DFT results

Compound & Symmetry & System & lab value & Method & low-frequency dielectric constant \\
\hline
orthorhombic germanium(IV) oxide & Ima2, No. 46 & uniaxial strain ∥ [100]: -1% & unstrained GeO2 (P42/mnm): static permittivity 14.5 (single crystal, in the basal plane, infrared reflectance) & DFT-r2SCAN & 4 \\
BeZn2Se3 & Imm2 & on the lattice of BeZn2S3 & - & DFT-PBEsol & 8 \\